Computed values

Stillinger-Weber (force field) predicts that Zn2STe (R3m, #160) has a volume per atom of 24.3 Å^3/atom.

SevenNet-0 (machine-learned potential) gives HfWN2 (P-6m2) a volume per atom of 10.3 Å^3/atom.

DFT (PBEsol) predicts that LaNd3Zr4O14 (R-3m, #166) has a volume per atom of 13.7 Å^3/atom.

DFT-LDA predicts that wurtzite GaAs (P63mc) has a volume per atom of 22.2 Å^3/atom. Measurements on GaAs (F-43m) find a volume of 22.59 Å³/atom (diffraction).

DFT (PBEsol) gives BST50 (BaSrTi2O6) (Pm, #6) (+2.4% isotropic strain within the (100) plane) a volume per atom of 12.6 Å^3/atom.

rigid-ion Morse (force field) predicts that Sn3GeO8 (P2, #3) (+1% uniaxial deformation along [010]) has a volume per atom of 11.2 Å^3/atom.

PBE+U predicts that Ca3FeGe2O8 (C2/c, #15) has a volume per atom of 13.2 Å^3/atom.

DFT (PBEsol) gives TaNbC2 (R-3m, #166) (+2.4% isotropic strain within the (0001) plane) a volume per atom of 11.3 Å^3/atom.

r2SCAN meta-GGA predicts that Ta2NbVO10 (Pm, #6) (under 4.5 GPa pressure) has a volume per atom of 13.1 Å^3/atom.

DFT (PBE) gives GeBiGaSe4 (I-4m2, #119) (under 1 GPa pressure) a volume per atom of 24.9 Å^3/atom.

DFT (PBEsol) gives scandium oxyfluoride (ScOF) (R-3m, #166) a volume per atom of 10.7 Å^3/atom. In the lab, ScOF (P21/c) shows a volume of 11.46 Å³/atom (diffraction).

CHGNet 0.3.0 (machine-learned potential) gives CZGSe (Cu2ZnGeSe4) (I-4, #82) a volume per atom of 22.6 Å^3/atom. Experimentally, Cu2ZnGeSe4 (I-42m) has a volume of 21.73 Å³/atom (diffraction).

MACE-MPA-0 (machine-learned potential) gives Ti3V2Ge3 (P6_3/mcm, #193) (+1.6% uniaxial deformation along [0001]) a volume per atom of 15.4 Å^3/atom.

DFT (PBE) predicts that RuZr2N3 (P-3m1, #164) has a volume per atom of 11.2 Å^3/atom.

MACE-MPA-0 (machine-learned potential) predicts that Ge2STe (R-3m, #166) has a volume per atom of 23.5 Å^3/atom.

DFT (PBEsol) gives PbTaCSn (P3m1) a volume per atom of 21.1 Å^3/atom.

PBE+D3(BJ) predicts that Mg2ZnCl6 (C2/m, #12) (+2% isotropic strain within the (100) plane) has a volume per atom of 22.4 Å^3/atom.

r2SCAN meta-GGA gives Ta2V2TiC5 (I4/mmm, #139) a volume per atom of 10.2 Å^3/atom.

DFT (PBE) gives CdSiNSb (P3m1, #156) (under 1 GPa pressure) a volume per atom of 21.4 Å^3/atom.

GFN1-xTB (tight binding) predicts that SnSi2Ge3 (I-4m2, #119) has a volume per atom of 24.5 Å^3/atom.

PET-OMat-S+D3(BJ) (machine-learned potential) predicts that BaCu2PCl (I4mm, #107) has a volume per atom of 21.9 Å^3/atom.

DFT (PBE) predicts that Ni2AuSn (Fm-3m, #225) has a volume per atom of 14.9 Å^3/atom.

optB88-vdW gives HfCuAl (F-43m) a volume per atom of 17.9 Å^3/atom.

DFT (PBEsol) gives CoPd (P-6m2) (+2.4% uniaxial strain along [11-20]) a volume per atom of 12.9 Å^3/atom.

DFT (PBEsol) gives BaCaGa4O8 (Imm2, #44) (+1% isotropic strain within the (001) plane) a volume per atom of 14.0 Å^3/atom. In the lab, unstrained BaCaGa4O8 (Imm2) shows a volume of 14.01 Å³/atom (293 K, diffraction).

PBE+U predicts that K3CrGe2O7 (C2/c, #15) has a volume per atom of 18.1 Å^3/atom.

DFT (PBE) gives CoIr2NiSi4 (Pm, #6) (under 12 GPa pressure) a volume per atom of 12.5 Å^3/atom.

PET-OMAD-S (machine-learned potential) gives Ga3NO3 (P6_3/m, #176) a volume per atom of 13.1 Å^3/atom.

PET-OMat-S (machine-learned potential) gives Mg7ZnO8 (P2/m, #10) a volume per atom of 9.7 Å^3/atom.

PBE+D3(BJ) predicts that Sb (P63/mmc) has a volume per atom of 25.8 Å^3/atom. As measured, it has a volume of 25.11 Å³/atom (diffraction).

PBE+D3(BJ) predicts that SrHg2SnO5 (P3m1, #156) has a volume per atom of 14.1 Å^3/atom.

MACE-MPA-0 (machine-learned potential) gives GeSiN2O (Cc) (+1.5% biaxial strain in the (001) plane) a volume per atom of 13.6 Å^3/atom.